We ran PET-OMAD-S (machine-learned potential) on a neutral tin interstitial in orthorhombic ordered Sn<sub>0.25</sub>Ge<sub>0.75</sub> (Pmn2<sub>1</sub>, no. 31) (supercell of 32 atoms, under tin-rich conditions) and found that its E<sub>f</sub> is 2.03 eV. We ran r2SCAN on cubic WInO<sub>3</sub> (Pm-3m, no. 221) (remark: doubtful) and found that its DOS near E<sub>F</sub> (about ±0.4 eV) is 0.250 states/eV per atom. We ran MACE-MPA-0 (machine-learned potential) on monoclinic AlCu<sub>5</sub> (P2/m, no. 10) (remark: without LO-TO splitting) and found that its ω<sub>max</sub>(Γ) is 290 cm^-1. We ran PBE on the (11-20) surface of Ni2Ge (P63/mmc) (4.0 Å film) and found that its work function Φ is 4.74 eV. When orthorhombic ordered Ta<sub>0.25</sub>Nb<sub>0.75</sub>Ru (Cmmm, no. 65) is calculated with PBE, the DOS near E<sub>F</sub> (about ±0.2 eV) is 0.880 states/eV per atom. We ran PBEsol on the (11-20) surface plane of rhombohedral NiGe (nickel monogermanide) (R-3m, no. 166) (slab thickness = 9.8 Å) and found that its γ<sub>surf</sub> is 0.96 J/m^2. We ran PBEsol on a neutral missing silicon atom (site 4 of 6) in monoclinic ordered Zr<sub>0.25</sub>Ti<sub>0.75</sub>Si<sub>2</sub> (Cm, no. 8) (24 atoms per supercell, pure elements as reference) and found that its E<sub>f</sub> is 1.75 eV. When the (110) surface plane of InP (indium(III) phosphide) (slab thickness = 18.7 Å) is calculated with PBEsol, the γ<sub>surf</sub> is 0.68 J/m^2. In the lab, it shows a surface energy of 0.86 J/m² ((110) face, fracture surface energy). We ran PBE on rhombohedral CdPbTe<sub>2</sub> (R-3m, no. 166) and found that its lattice parameter a is 4.507 Å and its c-axis length is 21.73 Å. When hexagonal WS<sub>2</sub> (tungsten disulphide) (P6<sub>3</sub>/mmc, no. 194) is calculated with rVV10, the hole effective mass (harmonic mean over directions) is 0.669 mₑ. Experimentally, WS2 (single layer, P63/mmc) has a hole mass of 0.4 m_e (monolayer, film, 110 K, ARPES). When the (11-20) surface plane of rhombohedral ordered Sn<sub>0.25</sub>Si<sub>0.25</sub>Ge<sub>0.5</sub> (R3m, no. 160) (slab thickness 6.2 Å, H-passivated) is calculated with PBEsol, the EA is 3.43 eV. We ran r2SCAN on rock-salt scandium monoarsenide and found that its lattice parameter a is 5.473 Å, its crystallographic density D<sub>x</sub> is 4.856 g cm⁻³, its average distance from each atom to its closest neighbor is 2.737 Å and its average bond length from Sc to its 6 closest atoms is 2.737 Å. As measured, it has a = 5.487 Å (NaCl type). We ran PBEsol on the (001) surface plane of FeSi-type manganese silicide (slab thickness = 4.5 Å) (remark: doubtful: it includes the strain energy of another functional's geometry) and found that its γ<sub>surf</sub> is 2.38 J/m^2. When tetragonal Mo<sub>2</sub>PbCaO<sub>8</sub> (I-4, no. 82) is calculated with r2SCAN, the lattice parameter a is 5.347 Å and the c-axis length is 11.74 Å. We ran PBEsol on monoclinic Ta<sub>3</sub>Hf<sub>3</sub>BC<sub>5</sub> (Cm, no. 8) and found that its lattice parameter a is 13.98 Å, its b-axis lattice constant is 3.204 Å, its c-axis length is 6.433 Å and its lattice parameter β (conventional cell) is 103.3 deg. When the (001) surface of Cu (Fm-3m) (5.5 Å film) is calculated with PBE, the work function Φ is 4.62 eV. When the (001) surface of Cu (Fm-3m) is measured, the work function is 4.59 eV (fcc, single crystal, (001) face).